First-principles data

compound & space group & system & functional & remark & result & observed \\
\hline
Cu2CdI4 & P-42m & - & TASK & - & harmonic average of the effective mass of holes over crystal directions 1.000 mₑ & - \\
RbScO$_{2}$ & P6$_{3}$/mmc, hexagonal & under 4.5 GPa pressure & GGA-PBEsol & - & volume 13.8 Å³ per atom & RbScO2 (P63/mmc) at ambient pressure: volume = 14.63 Å³/atom (diffraction) \\
AuIrSe$_{2}$ & R$\bar{3}$m, rhombohedral & - & PET-OMAD-S (machine-learned potential) & - & modulus of rigidity (Hill average) 25.24 GPa; aggregate Young's modulus Y (VRH) 70.13 GPa; C11 127.2 GPa; C12 67.58 GPa; C13 87.82 GPa; C33 284.5 GPa & - \\
Zn2GaAl3O8 & R-3m & +2.4% biaxial strain in the (0001) plane & B3PW91 & - & calculated E$_{g}$ 5.39 eV & - \\
LaCo2B2 & I4/mmm & at 3 GPa & PBEsol+DMFT & - & calculated E$_{g}$ 0.00 eV & LaCo2B2 (I4/mmm) at ambient pressure: band gap = 0 eV (metallic, no gap) \\
FePt$_{2}$Ni & P4/mmm, tetragonal & ε$_{biax}$ = +1% in the (001) plane & r²SCAN & - & out-of-plane strain ε$_{⊥}$ for the (001) orientation -1.157 % & - \\
Sn3ZnO4 & Amm2 & - & r2SCAN+rVV10 & without LO-TO splitting & maximum zone-center phonon frequency (no LO-TO splitting) 532 1/cm & - \\
LaAuGa$_{6}$ & P4/mmm, tetragonal & - & DFT-LDA & - & mean density of states in a window of roughly ±0.2 eV centred on E$_{F}$ 0.277 states/eV per atom & - \\
CdTi$_{2}$O$_{5}$ & Cmcm, orthorhombic & - & HSEsol & - & volume 14.2 Å³ per atom & - \\
RbSiH2 & C2 & - & r²SCAN & - & static dielectric constant 5.4 & - \\
zirconium(IV) nitride & R$\bar{3}$m, rhombohedral & ε$_{biax}$ = -1.6% in the (0001) plane & r²SCAN & - & calculated E$_{g}$ 1.25 eV & unstrained Zr3N4 (phase not stated): band gap = 2.2 eV (approximate value) \\
Hg$_{5}$ZnSe$_{2}$Te$_{4}$ & P3m1, trigonal & - & Stillinger-Weber (force field) & - & lowest Γ-point phonon frequency excluding acoustic modes (imaginary reported as negative) 19.06 1/cm & - \\
tetrataenite (NiFe) & - & [001], [100] shear strain component = +2.4% & PBEsol+DMFT & - & largest paramagnetic-state d-shell local moment at long times 2.240 μB; largest equal-time local magnetic moment of any d shell 2.587 μB & - \\
Y2PtNi & P4/mmm & - & MS-B86bl & - & calculated E$_{g}$ 0.00 eV & - \\
SrZn$_{2}$GaGe & Imm2, orthorhombic & - & r²SCAN & - & heat of formation -0.42 eV per atom & - \\
MgCdSnS$_{3}$ & Cm, monoclinic & - & MN15 & - & calculated E$_{g}$ 2.83 eV & - \\